Simulation summary

We ran DFT (r2SCAN) on Ba2MgO2I2 (I4/mmm) and found that its E_f is -2.53 eV atom⁻¹.
Experiment gives GeTe (R3m) a highest zone-centre phonon of 123 cm⁻¹ (Raman). When GeTe (Pmn21) is calculated with optB88-vdW (remark: without LO-TO splitting), the highest Γ-point phonon frequency is 138 cm-1.
We ran vdW-DF-C09 on In2SeS (P2/m) and found that its E_f is -0.58 eV atom⁻¹.
When W5MoN6 (P-62m) is calculated with PET-OMat-S (machine-learned potential), the single-crystal elastic constant C44 is 90.66 GPa, the VRH Poisson's ratio is 0.334, the vL (polycrystal) is 6.036 km/s, the S-wave velocity of the polycrystalline material is 3.015 km/s and the θD from elastic constants is 462.5 K.
When Mg2ZnO3 (C2/c) is calculated with HSEsol, the computed band gap is 4.44 eV.
When BeZnI3Br (P1) is calculated with HSE06+D3, the computed band gap is 4.62 eV.
When Ag4SiGeTe6 (Cm) is calculated with DFT-PBEsol, the S-wave velocity of the polycrystalline material is 1.525 km/s and the θD from elastic constants is 164.9 K.
When BaCa2O3 (Immm) is calculated with DFT (LDA) (remark: without LO-TO splitting), the highest Γ-point phonon frequency is 406 cm-1.